Simulation summary

ordered Hf0.75Zr0.25O2 (P-4m2, tetragonal) | GW (G0W0 from PBE) | theoretical band gap 6.00 eV
α-quartz GeO2 (P3221, trigonal) | hybrid DFT (HSE06) | theoretical band gap 5.11 eV [observed: band gap 6.6 eV (hexagonal, quartz type)]
ordered W0.25Mo0.75Te2 (Imm2, orthorhombic) | DFT (PBE) | theoretical band gap 0.88 eV
ordered Mg0.5Zn0.5Te (Cm, monoclinic) | HSE06@PBE | theoretical band gap 2.56 eV
rock-salt NaBr (Fm-3m, cubic), +1.5% (111) biaxial strain | hybrid DFT (HSE06) | theoretical band gap 5.07 eV [observed: unstrained NaBr (NaCl structure, Fm-3m): band gap 7.5 eV]
ordered SnSe0.25Te0.75 (P4/mmm, tetragonal), -1.5% (001) biaxial strain | DFT (LDA) | theoretical band gap 0.00 eV
PtS2, sheet, +1.2% biaxial strain in its plane | HSE06@PBE | theoretical band gap 2.52 eV
ordered Mg0.5Cd0.25Zn0.25O (P4/mmm, tetragonal), +3% (001) biaxial strain | hybrid DFT (HSE06) | theoretical band gap 1.49 eV
V2Se3Te, sheet | hybrid DFT (HSE06) (remark: doubtful: the run may have ended in a false, metastable or unconverged electronic or spin state) | theoretical band gap 0.55 eV
ZnO (P4/nmm, tetragonal) | rev-vdW-DF2 | theoretical band gap 0.00 eV [observed: ZnO (wurtzite, P63mc): band gap 3.2 eV]
Li6In5Ga (P3m1) | r2SCAN+D3(BJ) | theoretical band gap 0.00 eV
CoAgSi2 (Pmn21, orthorhombic), under an applied pressure of 6 GPa | vdW-DF-C09 | theoretical band gap 0.00 eV
HfRhGe (P-62m, hexagonal), -3% (0001) biaxial strain | DFT (PBE) | theoretical band gap 0.00 eV
NaBaTiBiO6 (F-43m), on the lattice of NaBaZrBiO6 | revPBE (remark: doubtful: the gap is so narrow that the bands may be crossed or inverted) | theoretical band gap 0.14 eV
PbHfO3 (Pbam, orthorhombic), -1% [010] uniaxial strain | DFT (PBE) | theoretical band gap 2.77 eV [observed: unstrained PbHfO3 (perovskite, Pbam): band gap 3.4 eV (optical measurement)]
Fe5Si3 (P63/mcm, hexagonal), -1% (0001) biaxial strain | PW91 | theoretical band gap 0.00 eV [observed: unstrained Fe5Si3 (P63/mcm): band gap 0 eV (metallic, no gap)]
AlN (F-43m), +1.5% uniaxial strain along [111], other dimensions held | GW (G0W0 from PBE) | theoretical band gap 4.64 eV [observed: unstrained AlN (zinc blende, F-43m): band gap 5.34 eV (indirect)]
ZrO2 (C2/m, monoclinic), fixed TiO2 cell | DFT (PBEsol) (remark: doubtful: a control may not isolate what it is meant to, or may not be quite as described) | theoretical band gap 3.81 eV [observed: unstrained ZrO2 (phase not stated): band gap 5.8 eV (indirect)]
ordered Ba0.5Sr0.5ZrO3 (P4/mmm, tetragonal) | LAK | theoretical band gap 3.96 eV
TiSi3O8 (P2/m, monoclinic) | DFT (PBEsol) | theoretical band gap 1.15 eV
ordered GaSe0.75S0.25 (P3m1, trigonal), +2% (0001) biaxial strain | HSE06@PBE | theoretical band gap 1.12 eV
RbCl (Pm-3m, cubic), -1.2% (110) biaxial strain | DFT (PBE) | theoretical band gap 5.19 eV [observed: unstrained RbCl (rocksalt, Fm-3m): band gap 8.2 eV (80 K, direct, Γ15(3/2)-Γ1 interband threshold, optical absorption)]
ordered Hf0.5Zr0.5O2 (Pmmn, orthorhombic), +1% [010] uniaxial strain | GW (G0W0 from PBE) | theoretical band gap 5.74 eV
SiGe3O8 (C2) | HSE06@PBE | theoretical band gap 5.48 eV